Calculated properties

Compound	Space group	Case	measured	Method	Remark	Result
FeSi2	Fm-3m	-	FeSi2 (Cmce): density = 4.74 g/cm³	DFT (r2SCAN)	-	ρ_calc 4.80 g/cm³; decomposition energy (negative if stable) 205 meV atom⁻¹; cohesive energy (E_coh) 4.75 eV per atom; D(EF) 0.76 per eV per atom
RuAs4	No. 14	-	-	DFT (r2SCAN)	-	magnetic moment 0.00 μB per atom
KAgSn3(103) slab	No. 107	-	-	DFT (r2SCAN)	-	E_surf 0.45 J/m2
GeSiO4	No. 152	temperature: 300, grain: 20	-	DFT (r2SCAN)	-	LTC in the direction of easiest heat flow at room temperature from the phonon Boltzmann equation at the r2SCAN level 9.66 W/m·K; lattice contribution to the thermal conductivity at room temperature (directional average, single isotope per element, r2SCAN + BTE) 6.46 W/m·K; τ_4ph⁻¹/τ_tot⁻¹ for heat-carrying modes (r2SCAN-BTE, T = 300 K) 22.0 %; phonon mean-free-path at a normalised accumulated thermal conductivity of 0.5 at room temperature (Peierls–Boltzmann equation, r²SCAN) 42.3 nm; BTE-calculated LTC along the a axis at room temperature using r2SCAN 4.78 W/m·K; b-axis lattice thermal conductivity at room temperature from the Boltzmann transport equation with r2SCAN 4.78 W/m·K
Ba3In2O6	I4/mmm	-	-	Boltzmann equation in r2SCAN	-	ratio of coherence conductivity κc to total lattice thermal conductivity κL at room temperature (BTE with the r2SCAN functional) 15.31 %; max/min LTC anisotropy at room temperature (DFT-r2SCAN + BTE) 1.38; smallest eigenvalue of the κL tensor at room temperature (r2SCAN-BTE) 1.89 W/m·K; ⟨Γ/ω⟩ (phonon BTE, r2SCAN, 300 K) 5.58 %; average κL at room temperature (BTE, r2SCAN) 2.37 W/m·K
Fe3RhAs8	P2/m	-	-	DFT (r2SCAN)	-	modulus of rigidity (G) 104 GPa; modulus of elasticity 247 GPa
Ba4O3	No. 166	-	-	DFT (r2SCAN)	-	signed spin polarisation of the current (majority +, minority −) 0.00 %; lowest plasma frequency ωp along any direction 1.66 eV; maximum directional plasma frequency ωp,max 2.66 eV; product of bulk resistivity and electron mean free path 33.8 10⁻¹⁶ Ω m²; resistivity × electron MFP, best axis 27.8 10⁻¹⁶ Ω m²; ρλ along the worst axis 59.4 10⁻¹⁶ Ω m²
Sc4NS3	No. 65	spin-orbit: if heavy	-	linear response in r2SCAN	-	electron-phonon coupling parameter λel-ph 0.36
Ti8CN3	Cmmm	-	-	DFT (r2SCAN)	-	calculated E_gap 0.00 eV
Au3In	No. 59	-	volume = 17.98 Å³/atom (diffraction)	DFT (r2SCAN)	-	volume 18.4 Å^3/atom
K2CdSnO4	C2	-	-	r2SCAN, of the electrons alone, at long wavelengths	-	optical anisotropy Δn 0.048; optical index n 1.816
Pd4Ag3(110) slab	No. 71	-	-	DFT (r2SCAN)	-	workfunction 4.94 eV
CsCl-type MgRh	No. 221	-	-	r2SCAN+rVV10	-	enthalpy of formation -0.44 eV per atom
AgAl3As2Te2	No. 115	-	-	r2SCAN+rVV10	-	bulk modulus K 62 GPa
Li3VSe4	No. 215	-	-	r2SCAN+rVV10	-	enthalpy of formation -1.06 eV per atom
V3P	P42/n	-	-	DFT (r2SCAN)	-	volume 12.7 Å^3/atom
AgCd7	P-6m2	spin-orbit: if heavy	-	phonons alone in r2SCAN, at 300 K	-	ρph(300 K) from r2SCAN with any SOC correction 8.02 uOhm cm; r2SCAN electron mean free path at room temperature, including any spin-orbit correction 15.8 nm
orthorhombic barium silicide	-	-	-	PBEsol, with the gap widened to HSE06's	-	ε∞ (scissor-corrected to the HSE06 gap) 10.7; static dielectric constant ε0 with a scissor correction to the HSE06 gap 19.1
K2NiF4-type Sr2MnO4	-	-	-	DFT (r2SCAN)	-	modulus of rigidity (G) 85 GPa; modulus of elasticity 211 GPa
AgCdInS3	No. 8	-	-	perturbation theory (r2SCAN)	-	AMSET input high-frequency relative permittivity 6.4
AlGeTe	No. 166	-	-	HSE06+D3	-	aa component of the lattice thermal conductivity tensor at room temperature (phonon Boltzmann equation, DFT-HSE06) 25.22 W/m·K; HSE06-BTE κl ∥ b at room temperature 25.22 W/m·K; κL,c (300 K, BTE, HSE06) 3.44 W/m·K; fraction of the scattering of heat-carrying phonons arising from four-phonon (4ph) processes in an HSE06 Boltzmann transport calculation at room temperature 10.2 %; κph at room temperature along the most thermally conductive direction, from the BTE at the HSE06 level 25.22 W/m·K; phonon MFP at 50% of cumulative κL at room temperature from the HSE06 Boltzmann transport equation 85.3 nm
LiMoN2	R3m	-	-	DFT (r2SCAN)	-	volume 9.6 Å^3/atom
Li2CeP2	P-3m1	-	-	r2SCAN+rVV10	-	modulus of rigidity (G) 38 GPa; modulus of elasticity 93 GPa
thorium orthogermanate	No. 141	-	-	perturbation theory (r2SCAN)	-	AMSET input high-frequency relative permittivity 3.7
zinc antimonate	No. 136	-	-	hybrid DFT (HSE06)	without LO-TO splitting	ω_max(Γ) 815 cm-1
K2BaMg2Pb5	No. 71	-	-	DFT (r2SCAN)	-	ρ_calc 6.20 g/cm³; decomposition energy (negative if stable) 117 meV atom⁻¹; cohesive energy (E_coh) 2.42 eV per atom; D(EF) 0.30 per eV per atom
Mg2SeS	No. 166	-	-	r2SCAN+rVV10	-	volume 18.9 Å^3/atom
Sn4TeS3	Pm	-	-	optB88-vdW	-	enthalpy of formation -0.46 eV per atom
ScSiH	Cmcm	-	-	hybrid DFT (HSE06)	-	calculated E_gap 0.00 eV
VZnAl2	No. 139	-	-	DFT (r2SCAN)	-	magnetic moment 0.24 μB per atom
NaLuTe2	R-3m	-	-	strained cells' stresses (r2SCAN+rVV10)	-	AMSET input longitudinal modulus 67 GPa
CsInS2	No. 15	-	-	DFT (r2SCAN)	-	bulk modulus K 25 GPa